Calculated properties

YFe3 (R-3m); r2SCAN; site-resolved spin magnetic moment of Fe 2.71 Bohr magnetons [measured: ordered moment 1.77 μB (polycrystal, for Fe, 2 K, mean over Fe sites)]
AlTi4N3 (P63/mmc); revPBE+D3; elastic stiffness coefficient c33 408 GPa; elastic stiffness coefficient c44 187 GPa; elastic stiffness coefficient c66 167 GPa